r2SCAN predicts that Sr2Cu6As5 (I4/mmm) has a net magnetization of 0.00 μ_B/atom.
r2SCAN gives HfNb3C4 (Cmmm) a formation energy of -0.76 eV/atom.
r2SCAN predicts that the (100) face of LuPtSi (Pnma) has a WF of 2.65 eV.
r2SCAN gives the (100) face of SrLaNiRuO6 (Pc) (remark: may be polar) a specific surface energy of 1.38 J m-2.
G₀W₀@r2SCAN gives Li2Sn2S3 (C2/m) an onset of fast impact ionization (II) by conduction electrons in one-shot GW of 4.69 eV, an onset of fast hole impact ionization (II) in one-shot GW of 4.6 eV, a G_0W_0 lifetime τ_e at E − E_CBM = 15 eV of 0.50 fs and a calculated E_g (G0W0, as used in the ionization rates) of 2.02 eV.
HSE06 gives neodymium hafnate pyrochlore (remark: 4f levels left out) a calculated E_gap of 5.51 eV. Experimentally, it has a band gap of 5.0 eV (single crystal, ultraviolet absorption).
Boltzmann equation in r2SCAN+U gives CrZr2O6 (P-1) a coherence fraction κ_C/κ_L at 300 K (r2SCAN+U, BTE) of 6.37 % and an average phonon linewidth-to-frequency ratio at 300 K from the Boltzmann transport equation with r2SCAN+U of 2.53 %.
Boltzmann equation in r2SCAN gives CuCd2GaTe4 (I-4) (temperature: 300) an average lattice thermal conductivity at 300 K (r2SCAN) of 4.82 W/m-K, a minimum principal component of κ_ph(300 K) from the BTE at the r²SCAN level of 4.36 W/m-K, a κ_L,max/κ_L,min at 300 K (r2SCAN, BTE) of 1.16, a mean fractional phonon linewidth at T = 300 K from r²SCAN Boltzmann transport calculations of 1.65 % and a wave-like tunneling fraction of the lattice thermal conductivity at 300 K from the Boltzmann transport equation with r2SCAN of 1.90 %.
HSEsol predicts that LiGaSi (F-43m) has a calculated E_gap of 0.44 eV.
r2SCAN+U gives SrCu3Mn4O12 (Im-3) a volume per atom of 9.5 Å3/atom.
r2SCANh gives rubidium molybdate (C2/m) a calculated E_gap of 5.83 eV.
r2SCAN predicts that AgZn6Ga6 (Immm) has a calculated density of 7.01 g/cm^3, a signed distance to the hull of all other phases (positive above) of 128 meV atom⁻¹, a cohesive energy of 2.09 eV/atom and a N(E_F) of 0.31 per eV per atom.
r2SCAN predicts that the (10-1) face of Zr2NiCu (P21/m) (ISPIN = 1) has a WF of 3.63 eV.
full matrix elements in PBEsol, on HSE06's bands gives MgIn2S4 (Fd-3m) a mobility of holes computed using the full matrix elements of 4 cm2/V·s.
r2SCAN predicts that Sc3CoSi2 (Pnma) has a volume per atom of 17.8 Å3/atom.
r2SCAN predicts that the (110) surface of Mg3Au2 (I4/mmm) has a specific surface energy of 0.84 J m-2.